{"compound": "SrLu2Se4", "space_group": "Fd-3m", "method": "PET-OMAD-S (machine-learned potential)", "V/N [Å³ per atom]": 30.3}
{"compound": "NbGe", "space_group": "P213", "method": "PET-OMat-S (machine-learned potential)", "V/N [Å³ per atom]": 17.3}
{"compound": "In3SbP3As", "space_group": "Amm2", "method": "r²SCAN", "remark": "without LO-TO splitting", "top zone-centre optical mode [1/cm]": 348}
{"compound": "InGa2Al", "space_group": "R-3m", "method": "PET-MAD-S 1.6 (machine-learned potential)", "formation energy from the elements [eV/atom]": 0.13}
{"compound": "Ba3Lu4O9", "space_group": "R32", "system": "strained +5.4% in shear between [11-20] and [1-100]", "measured": "unstrained Ba3Lu4O9 (R3): band gap = 5.64 eV (powder, diffuse reflectance)", "method": "r²SCAN", "calculated Eg^dir [eV]": 3.591}
{"compound": "Cd3Hg2Zn2Se7", "space_group": "R3m", "method": "Stillinger-Weber (force field)", "stiffness matrix element C44 [GPa]": 21.20, "Poisson's ratio νH in the Hill approximation": 0.302, "polycrystalline P-wave velocity [km s⁻¹]": 3.769, "speed of sound (shear waves, polycrystal) [km s⁻¹]": 2.009, "Debye temperature derived from elastic moduli [K]": 224.8}
{"compound": "Mg5TiAl2", "space_group": "C222", "method": "PBEsol+SOC", "electronic density of states near the Fermi level (within about 0.4 eV) [states/eV per atom]": 0.691, "highest spin moment of any atom [μ_B]": 0.690, "maximum absolute local orbital moment [μ_B]": 0.013}
{"compound": "TiNbMoCu", "space_group": "F-43m", "system": "+1% biaxial strain in the (001) plane", "method": "GGA-PBEsol", "lowest zone-centre optic mode frequency (negative when imaginary) [1/cm]": 168.1}
{"compound": "LiHSe", "space_group": "Cc", "system": "-1.6% uniaxial strain along [001]", "method": "r²SCAN", "energy difference ΔE with respect to the unstrained lattice [meV atom⁻¹]": 0.375, "axial stress under uniaxial loading (tensile positive) [GPa]": -0.413}
{"compound": "W2HfSi2C5", "space_group": "P3m1", "method": "r2SCAN+SOC", "V/N [Å³ per atom]": 12.4}
{"compound": "Ta2TiMoP4", "space_group": "Pmm2", "method": "HSE", "electronic density of states near the Fermi level (within about 0.2 eV) [states/eV per atom]": 0.166}
{"compound": "Mg2ZnO3", "space_group": "P-6m2", "system": "+2% biaxial strain in the (0001) plane, other dimensions held", "method": "evGW@r2SCAN", "calculated bandgap energy [eV]": 4.69}